Calculated properties

| formula | space group | case | method | remark | result | expt. |
|---|---|---|---|---|---|---|
| monoclinic Ni2BaAs2 | #12 | -0.8% biaxial strain in the (001) plane | DFT (PBEsol) | - | cell parameter a 11.91 Å; b lattice parameter 4.078 Å; c-axis lattice parameter 4.166 Å; density 7.032 g/cm^3; average distance from each atom to its closest neighbor 2.526 Å; shortest center-to-vertex distance in the Ni coordination polyhedron 2.323 Å | - |
| hexagonal YCs2AsSe | #187 | - | PET-OMat-S (machine-learned potential) | doubtful: it relaxed to a cell whose proportions differ from the given one's by over 8% | E_form -0.7 eV/atom | - |
| diamond cubic Si | Fd-3m | - | GFN1-xTB (tight binding) | - | empirical Vickers hardness estimate 7.072 GPa; polycrystalline longitudinal sound velocity 8.309 km s⁻¹; aggregate shear-wave velocity V_S 4.698 km s⁻¹; Debye temperature from elastic constants 555.4 K | microindentation hardness = 1150 kgf/mm², longitudinal speed of sound = 9 km/s (anisotropic), transverse speed of sound = 5.84 km/s (approximate, anisotropic), Debye temperature = 640 K (bulk value) |
| WSSe | - | 2D slab, +1.6% biaxial strain in its plane | DFT (LDA) | - | ΔE vs. the undeformed cell 7.631 meV per atom; average in-plane stress (tensile positive) 2.630 N/m | - |
| h-BN | P63/mmc | +1.5% biaxial strain in the (0001) plane | DFT (r2SCAN) | - | calculated E_g^dir 4.061 eV | BN (hexagonal (layered), P63/mmc): smallest direct gap = 6.42 eV (film, 300 K, photocurrent excitation spectroscopy) |
| cubic ordered Mg0.5Cd0.5 | #221 | - | DFT (PBEsol) | - | D(E) averaged from about 0.2 eV below to about 0.2 eV above E_F 0.339 states/eV per atom | - |
| W2NbS6 | - | 2D slab, -1% biaxial strain in its plane | DFT (PBE) | - | calculated bandgap 0.0 eV | - |
| In3P2As | P3m1 | - | HSE03 | - | calculated E_g^dir 0.580 eV | - |